Simulation summary

- Sr3CaS4 (Cmmm), P substituting for S (next to 1 Ca and 5 Sr), 1 in 16: GGA-PBEsol (remark: doubtful: two programs disagree under PBEsol) largest single-site spin moment (m<sub>max</sub>) 0.550 Bohr magnetons
- MnCoPd6 (P4/mmm), neutral Co vacancy, 32-atom cell: HSE largest single-site spin moment (m<sub>max</sub>) 4.435 Bohr magnetons
- rhombohedral BiFeO<sub>3</sub> (R3c): r2SCAN+rVV10 largest single-site spin moment (m<sub>max</sub>) 3.874 Bohr magnetons; vs experiment: ordered moment 4.11 μB (rhombohedrally distorted perovskite, single crystal, for Fe)
- Co<sub>2</sub>ZnAl<sub>3</sub> intermetallic (P4/mmm), (110) surface plane, 4.0 Å thin film: r2SCAN+rVV10 largest single-site spin moment (m<sub>max</sub>) 1.322 Bohr magnetons
- barium scandium titanium oxide (Ba<sub>3</sub>ScTi<sub>2</sub>O<sub>9</sub>) (P-3m1), Sn<sub>Ti</sub>, 1 out of 4: r²SCAN largest single-site spin moment (m<sub>max</sub>) 0.244 Bohr magnetons
- molybdenum bismuth fluoride (MoBiF<sub>6</sub>) (R-3): WC largest single-site spin moment (m<sub>max</sub>) 2.403 Bohr magnetons
- magnesium nickel oxide (Mg<sub>2</sub>NiO<sub>3</sub>) (P-3m1), (11-20) surface plane, 8.9 Å thin film: MS-PBEl largest single-site spin moment (m<sub>max</sub>) 1.647 Bohr magnetons
- Cr2Ti2NbN5 (I4mm): HSE (remark: not the ground state) largest single-site spin moment (m<sub>max</sub>) 2.608 Bohr magnetons
- silver copper fluoride (AgCuF<sub>6</sub>) (R-3), (10-10) surface plane, 4.5 Å thin film: r2SCAN+rVV10 largest single-site spin moment (m<sub>max</sub>) 0.000 Bohr magnetons
- yttrium copper oxide (YCu<sub>2</sub>O<sub>4</sub>) (C2/c): HSE12s largest single-site spin moment (m<sub>max</sub>) 0.787 Bohr magnetons
- TaVPt<sub>6</sub> intermetallic (P4/mmm): r²SCAN largest single-site spin moment (m<sub>max</sub>) 2.074 Bohr magnetons
- terbium thallium selenide (TbTlSe<sub>2</sub>) (R-3m), (11-20) surface plane, 6.2 Å thin film: HSE largest single-site spin moment (m<sub>max</sub>) 5.914 Bohr magnetons